hexagonal Zr2N2Se (P63/mmc, No. 194), +0.5% biaxial strain parallel to (0001) by AM05 -> volume per atom 15.0 Å³/atom
monoclinic YLu2F3Br6 (C2/m, No. 12), under uniaxial strain of +1% in the [001] direction by HSE06+D3(BJ) -> volume per atom 27.0 Å³/atom
tetragonal NbRh2Al3 (P4/mmm, No. 123) by PET-MAD-S 1.6 (machine-learned potential) -> volume per atom 14.4 Å³/atom
Zr3N4 (Fd-3m) by PBEsol -> volume per atom 13.4 Å³/atom; vs expt.: Zr3N4 (I-43d): volume 10.94 Å³/atom (diffraction)
tetragonal MgAlIn2 (I-4m2, No. 119), +1.5% biaxial strain parallel to (001) by LDA -> volume per atom 21.2 Å³/atom
orthorhombic Au3NbSe2Te2 (Cmm2, No. 35) by r²SCAN -> volume per atom 29.3 Å³/atom
rhombohedral CoCrF6 (R-3, No. 148) by r²SCAN (remark: not the ground state) -> volume per atom 11.8 Å³/atom
tetragonal Gd3RhZn2 (P4/mmm, No. 123) by PBEsol -> volume per atom 21.4 Å³/atom
tetragonal NiCoS2 (P-4m2, No. 115) by rVV10 -> volume per atom 16.7 Å³/atom
LiNbO3-type MgTiO3 (R3c), +1% uniaxial strain along [11-20] by rigid-ion Morse (force field) -> volume per atom 10.3 Å³/atom; vs expt.: unstrained MgTiO3 (R-3): volume 10.26 Å³/atom (diffraction)
monoclinic Y2InCu3O6 (C2/m, No. 12), under 4 GPa pressure by r²SCAN -> volume per atom 14.4 Å³/atom
tetragonal ordered GaAs0.75Sb0.25 (I-42m, No. 121) by AM05 -> volume per atom 24.7 Å³/atom
rhombohedral Zn5CdO6 (R32, No. 155) by PBEsol -> volume per atom 11.9 Å³/atom
trigonal ZnBeAsH (P3m1, No. 156) by SOGGA -> volume per atom 11.8 Å³/atom
tetragonal LaMn2AlGaSi (P4mm, No. 99) by LDA -> volume per atom 16.8 Å³/atom
rhombohedral WTe3Se8 (R-3m, No. 166), under 3 GPa pressure by r2SCAN+rVV10 -> volume per atom 25.1 Å³/atom
trigonal Sr3Ag2Cu2P4 (P-3m1, No. 164) by HSE06 -> volume per atom 21.7 Å³/atom
orthorhombic YSF (Pnma, No. 62) by PET-OMat-S+D3(BJ) (machine-learned potential) -> volume per atom 18.9 Å³/atom; vs expt.: YSF (P63/mmc): volume 19.88 Å³/atom (diffraction)
orthorhombic InS (Pnnm, No. 58), -1.6% biaxial strain parallel to (001) by PBEsol (remark: doubtful: it relaxed to a cell whose proportions differ from the given one's by over 8%) -> volume per atom 22.5 Å³/atom; vs expt.: unstrained InS (Pnnm): volume 23.29 Å³/atom (diffraction)
monoclinic Ag2BiAsO6 (C2, No. 5), under uniaxial strain of +2.4% in the [100] direction by PET-OMat-S (machine-learned potential) -> volume per atom 14.5 Å³/atom
cubic HfPtSi (F-43m, No. 216), under uniaxial strain of +2% in the [001] direction by PET-MAD-S 1.6 (machine-learned potential) -> volume per atom 18.7 Å³/atom; vs expt.: unstrained HfPtSi (Pnma): volume 15.91 Å³/atom (diffraction)
fluorite-type PtSn2 (Fm-3m), +2.4% biaxial strain in the (110) plane by OFR2 -> volume per atom 22.8 Å³/atom; vs expt.: unstrained PtSn2 (Fm-3m): volume 22.19 Å³/atom (diffraction)
Co2FeAl (Fm-3m) by r²SCAN -> volume per atom 11.3 Å³/atom
tetragonal ordered Ga0.8Al0.2P0.8As0.2 (I-4m2, No. 119) by r2SCAN+SOC -> volume per atom 20.8 Å³/atom